First-principles data

Formula	Space group	System	Method	Remark	Result	measured
fluorite-type CoSi₂ (111) surface	-	film thickness 9.2 Å	GGA-PBE	-	mean density of states in a window of roughly ±0.2 eV centred on EF 0.704 states/eV per atom	-
Mo2S3Se	P21/m	-	MACE-MPA-0+D3(BJ) (machine-learned potential)	-	V/N 18.3 Å³/atom	-
NaLiTa2O6	R3	neutral Li vacancy, 40-atom cell, from the pure elements	GGA-PBE	-	defect formation enthalpy ΔHf 4.66 eV	-
SrNi₂Ge₂ (101) surface	I4/mmm	film thickness 7.7 Å	r2SCAN+rVV10	-	mean density of states in a window of roughly ±0.2 eV centred on EF 0.583 states/eV per atom	-
Hf5SiN8	R-3m	-	GGA-PBEsol	-	V/N 12.2 Å³/atom	-
diamond-cubic Ge	Fd3̄m	neutral interstitial Ge, 32-site supercell, all Δμ = 0 relative to the elemental phases	SCAN	doubtful: it includes the strain energy of another functional's geometry	defect formation enthalpy ΔHf 3.36 eV	-
SrMg₂Bi₂	P3̄m1	-	GGA-PBE	-	computed Eg^dir 0.412 eV	-
cubic AlN	F4̄3m	Cd-on-Al substitution, 1/16 substitution	GGA-PBEsol	doubtful	substitution energy 5.89 eV	-
ZrTiO₄ (100) surface	I4̄m2	film thickness 7.7 Å	r²SCAN	-	electron affinity χ 3.52 eV	-
SnSi₃Ge₃C	Cm	-	GGA-PBE	-	mean density of states in a window of roughly ±0.4 eV centred on EF 0.167 states/eV per atom	-
SiGe₃O₈	P3m1	-	GGA-PBE	doubtful: it includes the strain energy of another functional's geometry	energy relative to the composition-weighted average of SiO₂ and GeO₂ in their P63/mmc forms 11.20 meV per atom	-
MgGeFe₄O₈	F4̄3m	neutral missing Fe atom, cell size N_atoms = 28	GGA-PBEsol	-	mean density of states in a window of roughly ±0.4 eV centred on EF 0.488 states/eV per atom; spin polarisation in the vicinity of the Fermi level -58.53 %; net μ_spin per cell 28.01 μ_B; maximum local spin moment 3.609 μ_B	-
Fe₂SbAsS₂	Pc	-	MACE-MPA-0 (machine-learned potential)	-	lowest ω_opt(Γ) (< 0 if imaginary) 108.7 1/cm	-
Cd₂MgZn₇Te₁₀	Pm	-	GGA-PBEsol	-	formation energy from the elements -0.42 eV/atom	-
CdSiNSb	P3m1	-	SevenNet-0 (machine-learned potential)	-	C44 5.22 GPa; Poisson's ratio (Hill) 0.405; longitudinal sound velocity vl (polycrystalline) 3.647 km/s; S-wave velocity of the polycrystalline material 1.460 km/s; elastic-constant Debye temperature TD 178.4 K	-
Ga3AlAs2Bi2	P3m1	neutral Al-on-Ga antisite (site 2 of 3), 32-atom cell, from the pure elements	LDA	doubtful: it includes the strain energy of another functional's geometry	defect formation enthalpy ΔHf -0.23 eV	-
inverse Heusler Mn₂CoSi	-	-	GGA-PBEsol	doubtful: the average over energy may be far from the value at the Fermi level itself, and can even change the other way	spin polarisation in the vicinity of the Fermi level 73.82 %	-
MgZnO₂ (110) surface	P4/mmm	film thickness 10.6 Å	LDA	-	ionization potential (IP) 4.91 eV	-
Cd₂SnO₄ (010) surface	Pbam	film thickness 5.0 Å	LDA	-	electron affinity χ 5.20 eV	-
CdZnCl₄	C2/m	sheet, 1L	HSE06@PBE	-	electron affinity χ 3.33 eV	-
NaCl-type PaN	-	neutral H interstitial, 32-atom cell, Pa-rich growth conditions	PET-OMat-S (machine-learned potential)	-	defect formation enthalpy ΔHf 0.52 eV	-
WMoN₂	P3m1	O-on-N substitution (site 4 of 4), 1/16 substitution	GGA-PBEsol	-	mean density of states in a window of roughly ±0.4 eV centred on EF 0.390 states/eV per atom	-
Ga4Al2P3As3	Cm	neutral As vacancy (next to 2 Al and 2 Ga), 36-atom cell	GGA-PBE	-	average displacement of first-nearest-neighbor atoms away from the defect site -0.189 angstrom; largest host-atom relaxation distance 0.427 angstrom	-
CoNiAl2	Pmm2	(110) surface, 4.3 Å film	GGA-PBE	-	mean density of states in a window of roughly ±0.2 eV centred on EF 0.926 states/eV per atom	-
tetragonal CaWO₄ (001) surface	-	film thickness 11.5 Å	HSE06@PBE	-	electron affinity χ 3.04 eV	-
InAs	Pa-3	(001) surface, 11.1 Å film	r²SCAN	-	electron affinity χ 4.39 eV	InAs (cubic, F-43m): electron affinity = 4.9 eV
LiGaO₂ (001) surface	P4₁2₁2	film thickness 9.6 Å	PBEsol+D3(BJ)	-	computed Eg^dir 2.704 eV	bulk LiGaO2 (orthorhombic, Pna21): band gap = 5.6 eV
L10 CuNi (110) surface	-	film thickness 12.2 Å	GGA-PBEsol	-	electron work function 5.02 eV	-
SrCu2O3	Pmmn	(100) surface, 4.0 Å film	r2SCAN+D4	-	electron affinity χ 4.37 eV	-
Ga3Al3As3Bi2Sb	Cm	(010) surface, 19.2 Å film	PET-OMat-S (machine-learned potential)	-	specific surface energy 0.35 J m-2	-
B20 RuGe	-	-	GGA-PBE	doubtful: the gap is so narrow that the bands may be crossed or inverted	computed energy band gap 0.14 eV	band gap = 0.15 eV (B20 cubic, ceramic, electrical resistivity)
GaN	Cmc2₁	Zn-on-Ga substitution, -1.2% (112̄0) epitaxial strain, dopant fraction 1/16	GGA-PBEsol	-	cell length a 3.215 angstrom; lattice constant b 5.444 angstrom; lattice constant c 5.121 angstrom; ⟨d⟩ from the doped site to its 4 NNs 1.994 angstrom; volume change per atom 0.220 %	-